{"compound": "monoclinic Be4Zn6Se3STe6", "space_group": "Pm", "method": "PBE", "mean atomic volume [Å3/atom]": 24.2}
{"compound": "cubic Fe2RuPb", "space_group": "Fm-3m", "method": "SevenNet-0 (machine-learned potential)", "mean atomic volume [Å3/atom]": 15.3}
{"compound": "ScIn2GaN4", "space_group": "Cmmm", "method": "PBE", "mean atomic volume [Å3/atom]": 12.0}
{"compound": "cubic Ag3AsO4 (trisilver arsenate)", "space_group": "P-43n", "method": "PBEsol", "mean atomic volume [Å3/atom]": 14.1, "experiment": "volume = 14.31 Å³/atom (diffraction)"}
{"compound": "tetragonal ordered Ge0.5Si0.5O2", "space_group": "I4_1md", "method": "MACE-MPA-0 (machine-learned potential)", "mean atomic volume [Å3/atom]": 8.9}
{"compound": "trigonal TiCrSb2", "space_group": "P-3m1", "method": "PBEsol", "mean atomic volume [Å3/atom]": 20.3}
{"compound": "rhombohedral Co2PtNi2", "space_group": "R3m", "method": "EAM (force field)", "mean atomic volume [Å3/atom]": 11.8}
{"compound": "delafossite PdCoO2", "space_group": "R-3m", "method": "PBEsol", "mean atomic volume [Å3/atom]": 10.1}
{"compound": "monoclinic CSi2", "space_group": "C2/m", "method": "PET-OMAD-S (machine-learned potential)", "mean atomic volume [Å3/atom]": 13.1}
{"compound": "chalcopyrite zinc tin diphosphide", "space_group": "I-42d", "method": "PBEsol", "mean atomic volume [Å3/atom]": 22.3}
{"compound": "InAl2As3", "space_group": "P3m1", "method": "PBEsol", "mean atomic volume [Å3/atom]": 24.6}
{"compound": "triclinic As2Sb2S3Te3", "space_group": "P-1", "method": "PET-OMat-S+D3(BJ) (machine-learned potential)", "mean atomic volume [Å3/atom]": 25.8}